{"formula": "HfTi2Ni9", "sg": "P4/mmm, No. 123", "xc": "DFT-r2SCAN", "cell volume per atom [Å³/atom]": 11.8}
{"formula": "Y3Co", "sg": "Pnma, No. 62", "xc": "DFT-PBE", "total magnetic moment per atom [Bohr magnetons per atom]": 0.00}
{"formula": "Fe2NiPd", "sg": "I4/mmm, No. 139", "xc": "DFT-r2SCAN", "D_calc [g/cm³]": 9.22, "energy relative to competing phases [meV/atom]": 30, "cohesive energy [eV per atom]": 4.61, "total density of states (TDOS) at EF [per eV per atom]": 0.62}
{"formula": "Ag2RuO2(AsO4)", "sg": "P-1, No. 2", "xc": "DFT-r2SCAN", "calculated Eg [eV]": 0.94}
{"formula": "Na2Mn5I12", "sg": "P2/m, No. 10", "xc": "r2SCAN+U", "cell volume per atom [Å³/atom]": 36.5}
{"formula": "Ba2BeAs2", "sg": "Cmce, No. 64", "xc": "HSE06 under pressure (with r2SCAN's cells and pressures)", "HSE06 band gap volume deformation potential [eV]": 1.44, "volume deformation potential aV of the smallest direct HSE06 gap [eV]": 2.35}
{"formula": "TlCuF3", "sg": "I4/mcm, No. 140", "xc": "r2SCAN+rVV10", "current spin polarization along the optimal direction [%]": 0.0, "maximal altermagnetic spin-splitting energy [eV]": 0.00, "avg. altermagnetic splitting ΔE_avg [eV]": 0.000, "energy of the lowest non-altermagnetic order relative to the lowest altermagnetic order [meV per magnetic atom]": -22.1}
{"formula": "Tl2CrCl4", "sg": "Cmce", "xc": "r2SCAN+rVV10", "D_calc [g/cm³]": 5.26, "energy relative to competing phases [meV/atom]": 3, "cohesive energy [eV per atom]": 3.29}
{"formula": "Sc2OsRh", "sg": "Fm-3m, No. 225", "case": "(331)-oriented surface", "xc": "DFT-r2SCAN", "surface energy [J/m^2]": 2.27}
{"formula": "CsCl-type NdTl", "xc": "DFT-PBE", "cell volume per atom [Å³/atom]": 29.9, "measured": "volume = 28.49 Å³/atom (diffraction)"}
{"formula": "LiCaBN2", "sg": "P4/nmm, No. 129", "xc": "r2SCAN+rVV10", "heat of formation [eV per atom]": -1.21}
{"formula": "KCuSe", "sg": "P63/mmc", "case": "temperature: 300", "xc": "PET-OMAD, anharmonic (SCPH), static frequency at 300 K (on a structure that the potential relaxed and DFT didn't)", "static ω(Γ) of the lowest optical branch at room temperature (SCPH, MLIP) [1/cm]": 46}
{"formula": "CsCo2Se2", "sg": "I4/mmm, No. 139", "xc": "DFT-PBEsol", "D_calc [g/cm³]": 6.50, "total density of states (TDOS) at EF [per eV per atom]": 0.82}
{"formula": "PbSn(BO3)2", "sg": "R-3, No. 148", "xc": "DFT-r2SCAN", "total magnetic moment per atom [Bohr magnetons per atom]": 0.00}
{"formula": "TaBr2F2", "sg": "P21/c, No. 14", "xc": "r2SCAN+rVV10", "total magnetic moment per atom [Bohr magnetons per atom]": 0.00}
{"formula": "Li2HoSb", "sg": "Fm-3m", "xc": "DFT-r2SCAN", "heat of formation [eV per atom]": -0.39}